DFT results

Compound, Space group, Case, Functional, Remark, Result, experiment
alpha-SnSe, Pnma, +0.75% uniaxial strain along [010], PBE0@PBE, "doubtful: the k-points may have missed a band edge, or a crossing of bands", computed VBM–CBM gap 1.76 eV, "unstrained SnSe (Pnma): band gap = 0.85 eV (300 K, infrared absorption edge)"
Ge3Si5, Cm, -0.75% uniaxial strain along [100], GFN1-xTB (tight binding), doubtful: the gap is so narrow that the bands may be inverted, directional harmonic mean hole mass ⟨1/mh*⟩⁻¹ 0.191 m₀, -
ordered Sc0.5Al0.5N, "P-4m2, #115", -, DFT-PBEsol, -, mean atomic volume 12.3 Å3/atom, -
ordered Hf1.5Ti1.5N2O3, "Cm, #8", -, LAK, -, computed min. direct gap 2.624 eV, -
In2NP, "Pmn2_1, #31", -, DFT-r2SCAN, -, computed VBM–CBM gap 0.00 eV, -
ordered Hf0.25Zr0.25Ti0.5Si, "Pm, #6", "biaxial ε∥ = +2.25%, (010) plane", DFT-PBEsol, -, a-axis length 5.237 angstrom; length of lattice vector b 3.636 angstrom; lattice constant c 6.862 angstrom; crystallographic density Dx 6.072 g/cm3; ⟨dNN⟩ 2.538 angstrom; smallest first-neighbour distance of hafnium 2.654 angstrom, -
WHf4C5, R-3m, -, DFT (LDA), doubtful: it includes the strain energy of another functional's geometry, E_f -0.87 eV/atom, -
δ′-niobium mononitride, "P6_3/mmc, #194", "biaxial ε∥ = +0.8%, (0001) plane", DFT-PBE, without LO-TO splitting, highest optical phonon frequency at Γ 632 cm⁻¹, -